| crystal | symmetry | system | functional | remark | result | measured |
|---|---|---|---|---|---|---|
| tetragonal zinc indium aluminum selenide ZnInAlSe$_4$ | I$\bar{4}$ | - | GGA-PBEsol | - | hole conductivity effective mass (directional harmonic mean) 0.296 m_0; Hill-averaged shear modulus G$_H$ 21.24 GPa; Hill-averaged Young's modulus 53.58 GPa; elastic constant C$_{11}$ 54.91 GPa; elastic constant C$_{12}$ 25.24 GPa; elastic constant C$_{13}$ 30.71 GPa | - |
| monoclinic calcium aluminum germanide CaAl$_3$Ge | Cm | in the CaGa$_3$Ge lattice | r²SCAN | - | DOS within ~0.2 eV of E$_F$ 0.267 states/eV per atom; orientationally averaged unscreened plasma frequency 4.572 eV; ρ$_{0λ}$ averaged over transport directions 20.52 10⁻¹⁶ Ω m² | - |
| rhombohedral potassium zinc antimonide K$_4$ZnSb$_2$ | R$\bar{3}$m | under biaxial strain of +2% in the (10$\bar{1}$0) plane | vdW-DF2 | - | volume 46.4 Å^3/atom | - |
| hexagonal strontium copper phosphide SrCuP | P$\bar{6}$m2 | - | GGA-PBEsol | without LO-TO splitting | maximum zone-center phonon frequency (no LO-TO splitting) 277 1/cm | - |
| NiCu3 | P4/mmm | - | HISS | - | DOS within ~0.2 eV of E$_F$ 0.287 states/eV per atom; average electron speed at the Fermi level 9.603 10⁵ m/s | - |
| orthorhombic Al$_3$As$_5$B$_2$ | Imm2 | - | r²SCAN | - | D$_{calc}$ 4.181 g cm⁻³; average nearest-neighbor distance 2.213 angstrom; lattice parameter a 3.726 angstrom; lattice constant c 5.437 angstrom; average nearest-neighbor distance at the 4-coordinate Al site 2.431 angstrom | - |
| orthorhombic HgSeTe$_2$Zn$_2$ | Imm2 | +1% uniaxial deformation along [010] | r²SCAN | - | wavenumber of the lowest-lying optical phonon at the Brillouin zone centre (negative if imaginary) 27.00 1/cm | - |
| tetragonal intermetallic Pt$_2$CoAl$_3$ | P4/mmm | -1.5% uniaxial deformation along [110] | AM05 | - | DOS within ~0.2 eV of E$_F$ 0.462 states/eV per atom | - |
| RbNa3Te2 | P-3m1 | on the lattice of RbAg3Te2 | GGA-PBEsol | without LO-TO splitting | maximum zone-center phonon frequency (no LO-TO splitting) 345 1/cm | - |
| monoclinic Pt$_2$S$_3$Se$_3$Zr | Cm | - | r²SCAN+D3(BJ) | - | ΔH$_f$ -0.83 eV/atom | - |
| SrLiZn | P4/nmm | - | PET-OMat-S (machine-learned potential) | - | ΔH$_f$ -0.14 eV/atom | - |
| orthorhombic Hg$_4$S$_2$SeTe | Amm2 | - | r²SCAN | - | ΔH$_f$ -0.20 eV/atom | - |
| CaCuP | P63/mmc | - | rMS-RPBEl | - | DOS within ~0.2 eV of E$_F$ 0.120 states/eV per atom | - |
| tetragonal intermetallic W$_2$IrRu | P4/mmm | - | HSEsol | - | wavenumber of the lowest-lying optical phonon at the Brillouin zone centre (negative if imaginary) 108.3 1/cm | - |
| monoclinic GeN$_4$Sc$_2$Zn | Pm | - | PET-MAD-S 1.6 (machine-learned potential) | without LO-TO splitting | maximum zone-center phonon frequency (no LO-TO splitting) 717 1/cm | - |
| Mg2Zn2S3Te | P3m1 | - | PBEsol+U | - | volume 22.6 Å^3/atom | - |
| monoclinic Pt$_3$S$_3$Se$_2$Te | Cm | - | LDA | - | volume 18.7 Å^3/atom | - |
| cubic cesium silver rhodium chloride Cs$_2$AgRhCl$_6$ | Fm$\bar{3}$m | - | PET-MAD-S 1.6 (machine-learned potential) | - | volume 26.5 Å^3/atom | - |
| rhombohedral niobium gold carbide Nb$_2$AuC | R$\bar{3}$m | under biaxial strain of +0.5% in the (10$\bar{1}$0) plane | r²SCAN | - | strain along the (10$\bar{1}$0) plane normal -0.435 % | - |
| GaAl3N4 | P-4m2 | -1% biaxial strain in the (100) plane | HSE | - | calculated minimum direct energy gap 4.528 eV | Al0.75Ga0.25N (alloy, wurtzite, P63mc): band gap 5.25 eV (film, 300 K, deep-UV photoluminescence) |
| ZrTiPd | I4mm | - | GGA-PBEsol | - | volume 17.5 Å^3/atom | - |
| tetragonal intermetallic ZrIn$_2$Ga | P4/mmm | - | GGA-PBEsol | - | Debye temperature from elastic constants 284.5 K | - |
| cubic intermetallic Cu$_7$Ga | Fm$\bar{3}$m | in the Cu$_7$Si lattice | GGA-PBEsol | doubtful: the k-mesh, or the interpolation on it, may be too coarse | DOS within ~0.2 eV of E$_F$ 0.252 states/eV per atom | - |
| tetragonal strontium niobium oxide Sr$_2$NbO$_4$ | I4/mmm | -1% uniaxial deformation along [110] | r²SCAN | - | DOS within ~0.2 eV of E$_F$ 0.415 states/eV per atom; E(ε) − E(0) 0.593 meV/atom; σ (uniaxial, tension positive) -1.382 GPa | - |
| monoclinic scandium niobium sulfide ScNbS$_4$ | P2/c | - | SevenNet-l3i5 (machine-learned potential) | - | wavenumber of the lowest-lying optical phonon at the Brillouin zone centre (negative if imaginary) 41.44 1/cm | - |
| tetragonal barium titanium selenide (BaTiSe$_3$) | P4mm | - | HSE | - | calculated band gap 0.00 eV | BaTiSe3 (P31c): band gap 0.2 eV (lowest absorption edge in polarised infrared transmission) |
| hexagonal gallium aluminum selenide GaAlSe$_2$ | P$\bar{6}$m2 | - | HSE06+D3 | - | calculated band gap 1.97 eV | - |
| trigonal calcium manganese phosphide CaMn$_2$P$_2$ | P$\bar{3}$m1 | - | r²SCAN | - | net magnetization 1.22 Bohr magnetons per atom | - |
| orthorhombic zirconium vanadium nitride Zr$_3$VN$_4$ | Pmm2 | - | GGA-PBEsol | - | wavenumber of the lowest-lying optical phonon at the Brillouin zone centre (negative if imaginary) 161.6 1/cm; electron-phonon coupling strength λ 0.573; conduction-electron mean free path at 300 K 3.320 nm | - |
| BaNiCu2 | R3m | - | GGA-PBEsol | - | volume 19.9 Å^3/atom | - |
| hexagonal moly disilicide | - | under biaxial strain of +2.4% in the (10$\bar{1}$0) plane | BEEF-vdW | without LO-TO splitting | maximum zone-center phonon frequency (no LO-TO splitting) 388 1/cm | unstrained MoSi2 (I4/mmm): highest zone-centre phonon 440 cm⁻¹ (Raman scattering) |
| Al2CS | P-4m2 | - | PET-OMat-S (machine-learned potential) | - | elastic constant C$_{44}$ 79.31 GPa; Poisson's ratio (Voigt–Reuss–Hill average) 0.249; longitudinal sound velocity v$_l$ (polycrystalline) 8.759 km/s; polycrystalline shear wave velocity 5.066 km/s; Debye temperature from elastic constants 671.8 K | - |